Ti₂NiLi₅ (No. 139), keeping the Ti₂NiZn₅ lattice by HISS -> computed band gap 0.00 eV
Mg₃Pd₄Ga₂ (No. 164), under biaxial strain of +2.4% in the (0001) plane by HSE06 -> computed band gap 0.00 eV
FeIr₂Zn (No. 166), parallel spins by HSE12s -> computed band gap 0.00 eV
sodium bismuth disulfide (No. 70) by B3LYP -> computed band gap 1.69 eV [observed: NaBiS2 (alloy, Fm-3m): band gap 1.4 eV (nanostructure, optical absorption)]
Al₆NP₄As (No. 156) by HSE06 -> computed band gap 1.06 eV
CoPdB₂ (No. 14), -1% uniaxial deformation along [010] by PBEsol -> computed band gap 0.00 eV
Ni₂CuTi₅ (No. 44), keeping the Ni₂CuAl₅ lattice by HSE06 -> computed band gap 0.00 eV
Mo₂RhNi₈ (No. 12) by PBEsol -> computed band gap 0.00 eV
MnRuCl₆ (No. 12), keeping the MnRuBr₆ lattice by HSE06 -> computed band gap 1.61 eV
α-Ti₃C₂Si, (101̄0) plane strained biaxially by +3%, remaining dimensions unchanged by HSEsol -> computed band gap 0.00 eV [observed: unstrained Ti3C2Si (P63/mmc): band gap 0 eV (a metal, no gap)]
CsTlTcFCl₅ (No. 99) by r2SCAN+SOC -> computed band gap 0.00 eV
platinous sulfide (No. 84), under biaxial strain of +1% in the (100) plane by CAM-B3LYP -> computed band gap 4.01 eV [observed: PtS (tetragonal, B17, P42/mmc): band gap 0.64 eV (polycrystal, thermal gap, p-type)]
Pb₂HgS₂Br₂ (No. 12), keeping the Pb₂HgS₂I₂ lattice by r2SCAN+rVV10 -> computed band gap 2.55 eV
Be₂Mg₃Se₂Te₃ (No. 160), under biaxial strain of +1% in the (0001) plane by B3LYP -> computed band gap 2.79 eV
C28H20N2O2S2 (P21/c), at 1.5 GPa by HSE06+D3(BJ) -> computed band gap 1.70 eV
RbAgC₂ (No. 131) by HSE06 -> computed band gap 3.49 eV